* Hf2RuAu6 (C2/m), (100) surface, 12.0 Å film: HSE12s calculated band gap 0.00 eV
* tetragonal Tl2VClF5 (I4mm): DFT (PBEsol) calculated band gap 0.00 eV
* monoclinic LuYO4 (Cm), (010) surface plane, 7.3 Å thick film: hybrid DFT (HSE06) calculated band gap 3.87 eV
* cubic TiMnRhCo (F-43m), (110) surface plane, 6.3 Å thick film: PBEsol+DMFT calculated band gap 0.00 eV
* hexagonal MoTe2 (P-6m2), free-standing 2D crystal, 2-layer-thick film: HSE12 calculated band gap 1.61 eV [expt.: MoTe2 (phase not stated): optical gap = 1.1 eV (monolayer, approximate optical transition energy)]
* Heusler TiNi2Al, (110) surface plane, 6.2 Å thick film: DFT (PBEsol) calculated band gap 0.00 eV [expt.: bulk TiNi2Al (Heusler, Fm-3m): band gap = 0 eV (a metal, no gap)]
* monoclinic Pd4Pt2CoAl2 (Cm): SOGGA calculated band gap 0.00 eV
* A15 V3Si (Pm-3n): MS1 calculated band gap 0.00 eV [expt.: band gap = 0 eV (a metal, no gap)]